DFT results

According to r²SCAN, the Mg-Pd-Au-Zn compound Mg2Pd3AuZn10 (Cm, no. 8) has an atomic volume of 15.2 Å³ per atom.
At the OFR2 level, PbCrO4 (I41/a) shows an atomic volume of 13.8 Å³ per atom. Measurements on PbCrO4 (P21/c) find a volume of 14.62 Å³/atom (diffraction).
According to r²SCAN, the Y-Pt-Sn compound Y2Pt2Sn (P4/mbm, no. 127) has an atomic volume of 22.0 Å³ per atom.
According to r2SCAN+rVV10, the Ni-Au-In compound NiAuIn4 (P4/mmm, no. 123) has an atomic volume of 21.1 Å³ per atom.
According to SevenNet-l3i5 (machine-learned potential), Al5N2PSb2 (Imm2, no. 44) has an atomic volume of 17.4 Å³ per atom.
According to r²SCAN, the Hf-Mo-Ir compound Hf4MoIr3 (Fmmm, no. 69) has an atomic volume of 17.3 Å³ per atom.
At the MACE-MPA-0 (machine-learned potential) level, TaNb11 (Immm) (remark: doubtful: it relaxed to a cell whose proportions differ from the given one's by over 8%) shows an atomic volume of 18.3 Å³ per atom.
According to r²SCAN, the Nb-Mo-Cu-Al compound Nb3MoCu2Al6 (P3m1, no. 156) has an atomic volume of 14.8 Å³ per atom.
At the SevenNet-l3i5 (machine-learned potential) level, CeTi2O6 (cerium titanium oxide) (P-31m, no. 162) shows an atomic volume of 12.4 Å³ per atom. In experiments on CeTi2O6 (C2/c), the volume is 12.28 Å³/atom (diffraction).
At the MACE-MPA-0 (machine-learned potential) level, Sc3Se (scandium selenide) (I-4, no. 82) shows an atomic volume of 21.2 Å³ per atom.
At the SevenNet-l3i5+D3(BJ) (machine-learned potential) level, BaSr4Au2O8 (barium strontium gold oxide) (I4/mmm, no. 139) shows an atomic volume of 15.8 Å³ per atom.
According to HSE06, GaAl3As2PBi (Cm, no. 8) has an atomic volume of 24.3 Å³ per atom.
According to PET-OMAD-S (machine-learned potential), LiIn2BiSeS (Imm2, no. 44) has an atomic volume of 28.1 Å³ per atom.
At the r²SCAN level, PbTe3 (lead telluride) (P4/nmm, no. 129) shows an atomic volume of 33.5 Å³ per atom.
At the SCAN+rVV10 level, the Ca-La-Pt compound Ca2LaPt2 (I4/mmm, no. 139) shows an atomic volume of 25.0 Å³ per atom.
According to PET-OMat-S (machine-learned potential), the Co-Pt-Ni compound Co3PtNi2 (C2/m, no. 12) has an atomic volume of 11.8 Å³ per atom.